Calculated properties

RbAu (Pm-3m)
functional: PBE
volume: 37.0 Å³/atom
measured: volume = 34.41 Å³/atom (293 K, diffraction)

cubic perovskite barium metatitanate
functional: PBEsol
volume: 12.6 Å³/atom
measured: volume = 12.86 Å³/atom (diffraction)

MnFeNi2 (P4/mmm)
functional: SevenNet-0 (machine-learned potential)
volume: 11.1 Å³/atom

Ru2B3 (P63/mmc)
functional: PBEsol
volume: 9.2 Å³/atom
measured: volume = 9.36 Å³/atom (diffraction)

Al1 N5 Sc3 Y1 (Imm2, No. 44)
functional: PBEsol
volume: 11.4 Å³/atom

As1 Co2 Sb1 Se2 (P21, No. 4)
functional: PBEsol
volume: 16.4 Å³/atom

Si1 Sn1 (P-6m2, No. 187)
functional: r2SCAN
volume: 27.1 Å³/atom

cubic sodium tetrathiophosphate
functional: PBEsol
volume: 20.7 Å³/atom
measured: Na3PS4 (P-421c): volume = 21.44 Å³/atom (300 K, diffraction)